Calculated properties

According to HSE06+D3, orthorhombic Sb₂Se₃ has a calculated band gap of 1.42 eV. In the lab, it shows a band gap of 1.2 eV (orthorhombic).

According to MACE-MPA-0 (machine-learned potential), InGaSe3 in P63/mmc has a shear modulus (Hill average) of 10.19 GPa, a Young's modulus (Hill average) of 28.76 GPa, an elastic constant C11 of 70.54 GPa, an elastic constant C12 of 65.68 GPa, an elastic constant C13 of 30.79 GPa and an elastic constant C33 of 90.37 GPa.

At the DFT-r2SCAN level, hexagonal CsAgS (cesium silver sulfide) in No. 187 (lattice parameters set to RbAgS values) shows a mean distance to the nearest neighbour of 2.857 Å and a mean distance from the Cs site to its 12 nearest neighbours of 3.522 Å.

According to DFT-PBEsol, monoclinic SnTiO₃ (tin titanium oxide) in No. 11 has a formation energy of -2.38 eV per atom.

According to WC, orthorhombic Nb in No. 70 (-0.75% isotropic strain within the (010) plane) has a density of states within about 0.2 eV of the Fermi level of 1.099 states/eV per atom and a mean Fermi velocity of 5.691 10⁵ m/s.

At the DFT-r2SCAN level, Y2NiZnSi2 in Pmm2 (at 5 GPa) shows a longest distance from Zn to its first shell of neighbours of 2.349 Å and a change in volume of -4.576 %.

According to MACE-MPA-0 (machine-learned potential), trigonal Y₃HfAl₈ intermetallic in No. 156 has an elastic constant C44 of 65.02 GPa, a Poisson's ratio (Hill average) of 0.217, a longitudinal speed of sound in a polycrystal of 6.081 km/s, a transverse speed of sound in a polycrystal of 3.656 km/s and an elastic Debye temperature of 446.8 K.

At the DFT-r2SCAN level, orthorhombic LaMoN₃ (lanthanum molybdenum nitride) in No. 26 shows a hole mass (harmonic mean over directions) of 1.143 m_e and a highest zone-centre vibration of the computed cell of 930.3 cm⁻¹.

At the PET-OMat-S (machine-learned potential) level, hexagonal Ru₂Si (ruthenium silicide) in No. 189 shows a formation energy of -0.29 eV per atom.

According to DFT-HSE06, LiLuTe2 in P3m1 has a volume of 30.5 Å³ per atom.

At the DFT-r2SCAN level, CdSiP2 in I-42d (-1% biaxial strain in the (100) plane) shows a volume of 21.0 Å³ per atom.

According to OFR2, gamma-Mg₂SiO₄ has a volume of 9.3 Å³ per atom. In experiments on it, the volume is 9.36 Å³/atom (diffraction).